According to r²SCAN-L, a neutral In vacancy (site 1 of 2) in ScInN2 (Pmmm) (24-atom cell, from the pure elements) (remark: doubtful: it includes the strain energy of another functional's geometry) has an E_form of 4.48 eV.

At the PBEsol level, the (001) surface plane of barium titanate (BaTiO3) (No. 15) (11.9 Å film) shows a surface energy γ of 0.55 J/m².

At the r²SCAN+rVV10 level, a 2D form of W2SnTe2S2Se2 (remark: doubtful) shows a vacuum work function of 4.98 eV.

According to PBEsol, a neutral vacant aluminum site in Mg2RhAl4Ge2 (No. 12) (36-atom cell) has a DOS near EF (about ±0.4 eV) of 0.221 states/eV per atom.

At the r²SCAN+D4+SOC level, Mg2Cu4Si2S2SbTe5 (No. 1) (far pair) (remark: doubtful: it includes the strain energy of another functional's geometry) shows a pair interaction energy (negative = attractive) of -0.004 eV.

At the HISS level, the (101) surface of Hf4Ru5Sn (P4/mmm) (9.5 Å film) (remark: doubtful: it includes the strain energy of another functional's geometry) shows a surface energy γ of 3.06 J/m².

According to PBEsol+D3(BJ), SiSbTe3 (No. 148) has a calculated band gap of 0.31 eV. When it is measured, the band gap is 0.6 eV (powder, optical absorption edge).

At the HSE06 level, the (010) surface of Fe6PdNi5 (Cmmm) (15.9 Å film) shows a vacuum work function of 4.33 eV.